First-principles data

Q: What does r2SCAN+rVV10 give for ordered In0.5Ga0.5N in Pmc2_1?
A: The magnetization M is 0.00 μ_B/atom.

Task: estimate the r2SCAN+rVV10 result for a (0001) slab of MgAl2S4 (magnesium thioaluminate) in R-3m.
Answer: E_surf 0.12 J/m2

Q: What does DFT-r2SCAN give for Li9 N20 W11 in C2/m?
A: The bulk modulus B_0 is 209 GPa.

Task: estimate the r2SCAN+U result for the (01-15) surface of Al3MoO6 in R32.
Answer: E_surf 1.98 J/m2

Q: What does r2SCAN+rVV10 give for ordered Sn0.5Ge0.5Te in Pm?
A: The bulk modulus B_0 is 35 GPa.

Task: estimate the DFT-r2SCAN result for WMoSe4 in Cmc21.
Answer: calculated VBM–CBM gap 1.53 eV
Experimentally, Mo0.5W0.5Se2 (monolayer, P63/mmc) has an optical gap of 1.57 eV (monolayer, 300 K, photoluminescence).

Task: estimate the DFT-r2SCAN result for Al7 Fe1 O48 Ta16 in Cmmm.
Answer: bulk modulus B_0 250 GPa

Q: What does r2SCAN+U give for Bi1 Fe1 O4 in Cmmm?
A: The modulus of rigidity is 81 GPa and the Young's modulus of elasticity is 211 GPa.

Task: estimate the DFT-r2SCAN result for interstitial He in ZrPtGe in Pnma (remark: in a cell of 24 atoms).
Answer: E_b of one added He atom -3.18 eV and effective volume of one added helium atom 6.6 Å3

Task: estimate the DFT-r2SCAN result for Bi4 Ni1 Rh1 in P2/m.
Answer: formation energy per atom -0.09 eV/atom

Task: estimate the DFT-r2SCAN result for Cu2 Ge1 S2 Se2 Zn1 in Pmn2_1.
Answer: crystal density 5.03 g/cm3, formation energy with respect to competing phases 7 meV atom⁻¹ and cohesive energy (E_coh) 3.50 eV/atom

Q: What does DFT-r2SCAN give for a (0001) slab of Ge1 Se1 Sn1 Te1 in P6_3mc?
A: The E_surf is 0.04 J/m2.

Task: estimate the DFT-PBEsol result for Ba2 O6 Os1 in Fm-3m.
Answer: crystal density 6.95 g/cm3 and formation energy with respect to competing phases 47 meV atom⁻¹

Task: estimate the r2SCAN+U result for a neutral O vacancy in Mn2FeSbO6 in P21/c.
Answer: total magnetic moment difference (cell with one vacancy minus perfect cell) 0.00 μB

Task: estimate the DFT-r2SCAN result for Cd1 O2 Tl2 in P-3m1.
Answer: magnetization M 0.00 μ_B/atom

Task: estimate the r2SCAN+rVV10 result for fischesserite (Ag3AuSe2).
Answer: magnetization M 0.00 μ_B/atom

Q: What does the study of adsorption in HSE06 (starting from r2SCAN's structures) give for a (100) slab of Cu2 S3 Si1 in C2 (slab: large) (remark: at this coverage)?
A: The DFT-HSE06 adsorption energy of atomic hydrogen is -0.22 eV.

Task: estimate the DFT-HSE06 result for β-magnesium molybdate.
Answer: calculated minimum direct band gap 5.23 eV
Experiment gives it a band gap of 4.97 eV (single crystal, optical absorption edge).

Task: estimate the r2SCAN+rVV10 result for SrAu2 in P6/mmm.
Answer: crystal density 10.74 g/cm3, cohesive energy (E_coh) 3.93 eV/atom and D(E_F) 0.285 per eV per atom

Task: estimate the DFT-r2SCAN result for Cd1 Hf2 Ni1 O7 in Cmcm.
Answer: magnetization M 0.00 μ_B/atom

Q: What does DFT-r2SCAN give for C16 Hf15 Mo1 in R-3m?
A: The bulk modulus B_0 is 251 GPa.

Q: What does DFT-r2SCAN give for Ir1 Si1 W1 in Pnma?
A: The modulus of rigidity is 127 GPa and the Young's modulus of elasticity is 334 GPa.

Q: What does r2SCAN+rVV10 give for Ba1 Cd1 O14 Ta3 Tl3 in R-3m?
A: The crystal density is 9.17 g/cm3 and the cohesive energy (E_coh) is 5.69 eV/atom.

Task: estimate the DFT-r2SCAN result for CuMnVO4 in Cmcm.
Answer: crystal density 4.86 g/cm3, formation energy with respect to competing phases 33 meV atom⁻¹ and cohesive energy (E_coh) 5.29 eV/atom

Task: estimate the DFT-HSE06 result for Cl1 Mo1 S7 Se8 Si7 in P1.
Answer: calculated VBM–CBM gap 2.39 eV

Task: estimate the DFT-HSE06 result for Co1 Mn1 Na1 O4 in Pmmn.
Answer: calculated VBM–CBM gap 3.45 eV

Task: estimate the DFT-r2SCAN result for Ba1 O3 Pd1 in P6_3/mmc.
Answer: volume per atom 14.1 A^3/atom

Q: What does r2SCAN+rVV10 give for Bi4 Pb3 Pd3 in I422?
A: The bulk modulus B_0 is 75 GPa.

Task: estimate the r2SCAN+D4 result for Ta2W2O11 in R-3m.
Answer: volume per atom 15.5 A^3/atom

Task: estimate the DFT-r2SCAN result for Al4 Au1 Cu6 Ga3 O14 in R3.
Answer: crystal density 6.34 g/cm3, formation energy with respect to competing phases 30 meV atom⁻¹ and cohesive energy (E_coh) 5.12 eV/atom

Task: estimate the DFT-r2SCAN result for a (01-12) slab of Cu1 Ga4 Rh2 in R3m.
Answer: E_surf 1.23 J/m2

Q: What does r2SCAN+U give for V2O5 in P21/c?
A: The formation energy per atom is -2.28 eV/atom.
Measurements on V2O5 (Pmmn) find a formation enthalpy of -1550.6 kJ/mol (298.15 K, combustion calorimetry).